DFT results

When a Sc-on-Li substitution (site 1 of 2) in Föppl-structure lithium peroxide (1/16 substitution) is calculated with DFT-r2SCAN, the calculated widest DOS gap near the Fermi level EF is 1.071 eV and the calculated E_LUMO − E_HOMO is 1.071 eV. In experiments on undoped LiO (P63/mmc), the optical gap is 3.0 eV (powder, 295 K, UV/Vis diffuse reflectance).